Computed values

crystal  space group  observed  functional  remark  result
NaVH₄  No. 99  -  r²SCAN  -  atomic volume 8.4 Å^3/atom
YCu₃S₃  No. 148  -  HSE06  -  magnetic moment per atom 0.00 μ_B/atom
Ti5Si3  P63/mcm  formation enthalpy -592 kJ/mol (high-temperature direct synthesis calorimetry)  the RPA on formation and cohesion (on PBEsol's orbitals)  from hcp Ti  RPA-calculated E_form -0.75 eV/atom
LiBOF2  Cmc21  -  PBE  -  formation enthalpy -2.75 eV/atom
MnGeTe₃  No. 12  -  r²SCAN  -  formation enthalpy -0.27 eV/atom
Li₆NpO₆  No. 166  -  r²SCAN  -  atomic volume 11.3 Å^3/atom
Na₃CuC₄  No. 119  -  r²SCAN  -  ε_∞ (r2SCAN) 3.22
ordered W₀.₅Mo₀.₅O₃  No. 143  -  the Bethe-Salpeter equation (on r2SCAN's bands)  -  S_1 exciton binding energy (BSE) 0.587 eV; energy spacing from the lowest singlet exciton (S_1) to the first nondark one 49 meV; E(S_1) − E(T_1) 319.7 meV
Mn₃SiO₈  No. 65  -  HSE06  -  calculated band gap 2.03 eV
Na₂CoS₂  No. 72  -  HSE06  -  formation enthalpy -1.07 eV/atom
BaGa₂Se₄  No. 97  BaGa2Se4 (SrAl2Se4 type, Cccm): density 4.78 g/cm³ (directly measured density)  r2SCAN+rVV10  -  crystallographic density D_x 4.93 g/cc; decomposition energy (negative if stable) 8 meV per atom; atomization energy per atom 3.99 eV/atom
anticotunnite Li₂S  -  -  HSE06  -  magnetic moment per atom 0.00 μ_B/atom
Li₄MnNiN₂  No. 51  -  r²SCAN  -  largest local moment 2.95 Bohr magnetons; saturation magnetization 0.00 T; abs(P(E_F)) 0.0 %; ferromagnetic stabilization energy relative to the lowest competing magnetic order -13 meV per magnetic atom
GdScSi2  Pmmn  -  PBE  -  formation enthalpy -0.80 eV/atom
Bi₂GaTe₂Br₅  No. 2  -  HSE06  -  calculated band gap 1.45 eV
P  No. 194  P (Cmce): volume 19.03 Å³/atom (293 K, diffraction)  optB86b-vdW  -  atomic volume 14.9 Å^3/atom
Rb₂ZrO₃  No. 63  -  r2SCAN+rVV10  -  magnetic moment per atom 0.00 μ_B/atom
CoPS  No. 31  CoPS (pyrite-type derivative): density 5.08 g/cm³ (298 K, tetragonal, X-ray density)  PBE  -  crystallographic density D_x 4.97 g/cc; decomposition energy (negative if stable) 7 meV per atom; atomization energy per atom 4.44 eV/atom
Ba2ErNbO6  I4/m  -  PBE  -  crystallographic density D_x 6.90 g/cc; decomposition energy (negative if stable) -44 meV per atom
Fe₂O(AsO₄)  No. 15  -  HSE06  -  calculated band gap 1.25 eV
Be₄AlPS₄  No. 82  -  r²SCAN  -  formation enthalpy -1.02 eV/atom
PbSO₃  No. 11  PbSO3 (phase not stated): formation enthalpy -669.9 kJ/mol (298 K)  r²SCAN  -  formation enthalpy -1.40 eV/atom
Rb₂MgCdBr₆  No. 83  -  r²SCAN  -  crystallographic density D_x 4.16 g/cc; decomposition energy (negative if stable) 29 meV per atom; atomization energy per atom 2.85 eV/atom
UFeNiRh₄  No. 123  -  PBE  -  atomic volume 15.6 Å^3/atom